First-principles data

| compound | space group | functional | volume per atom [Å3/atom] | expt. |
|---|---|---|---|---|
| La8Au6LiCu | No. 42 | DFT-r2SCAN | 27.5 | - |
| Sr2CaGa2Ge2 | No. 71 | PET-OMat-S (machine-learned potential) | 27.1 | - |
| Cd8O2SeS5 | Pm | DFT-HSE06 | 23.3 | - |
| ordered Ga2Si0.5Ge0.5Se | No. 82 | vdW-DF3-opt1 | 23.3 | - |
| Nb2CN | No. 44 | SevenNet-0 (machine-learned potential) | 11.5 | - |
| silver aluminium selenide | No. 115 | PET-OMat-S+D3(BJ) (machine-learned potential) | 24.2 | AgAlSe2 (I-42d): volume 23.83 Å³/atom (diffraction) |
| ordered In0.2Ga0.2Al0.6Sb | No. 160 | DFT-r2SCAN | 30.4 | - |
| Cs2LiCrBr6 | P-3m1 | SevenNet-0 (machine-learned potential) | 33.6 | - |
| ordered Ru2PdNiSi2.5Ge1.5 | No. 8 | DFT-PBEsol | 13.7 | - |
| ordered Cu2HgSi0.5Ge0.5S2Se2 | No. 1 | DFT-r2SCAN | 21.2 | - |
| Ba4SrAu | P21/m | DFT-r2SCAN | 54.3 | - |
| RuIr | No. 141 | DFT-r2SCAN | 13.9 | - |
| Au3O2 | No. 166 | AM05 | 15.8 | - |
| LaYSc2Zn2In2 | No. 115 | DFT-r2SCAN | 24.0 | - |
| ordered PbSn2S1.5Se1.5 | No. 10 | PET-OMat-S (machine-learned potential) | 27.1 | - |
| V2GaB | No. 160 | SevenNet-l3i5 (machine-learned potential) | 12.3 | - |
| Sr3Mg3CdLa | No. 107 | DFT-PBEsol | 32.8 | - |
| ordered In0.2Al0.8As0.2P0.2Sb0.6 | No. 8 | DFT-PBEsol | 26.8 | - |
| AuAgCu2 | No. 47 | DFT-PBEsol | 14.1 | - |
| Au3Ag | No. 139 | PET-MAD-S 1.6 (machine-learned potential) | 17.7 | - |
| Ti2W10Al3Cu | No. 42 | DFT-PBEsol | 15.1 | - |
| Mg2TeSO8 | No. 115 | SevenNet-l3i5 (machine-learned potential) | 23.5 | - |
| CaCo2B2N | No. 139 | DFT-r2SCAN | 10.3 | - |
| Ag3Cu3Pt | Cmcm | DFT-r2SCAN | 14.5 | - |
| Mo2CoRh3Cu2 | No. 21 | DFT-r2SCAN | 13.2 | - |
| TiV5Mn4 | P4/mmm | DFT-PBEsol | 12.0 | - |
| ZrCr6P4 | No. 187 | DFT-r2SCAN | 12.4 | - |
| ordered Hg0.4Zn0.6Se0.2S0.6Te0.2 | No. 6 | PET-OMAD-S (machine-learned potential) | 23.9 | - |
| KTlCu2Cl4 | I222 | DFT-r2SCAN | 26.5 | - |
| ordered Ba0.5Sr0.5CaZnN2 | No. 38 | DFT-HSE06 | 18.7 | - |
| NdRhSi3 | No. 107 | mBEEF | 17.1 | - |
| KLi2Sb | No. 59 | PET-OMat-S (machine-learned potential) | 28.0 | - |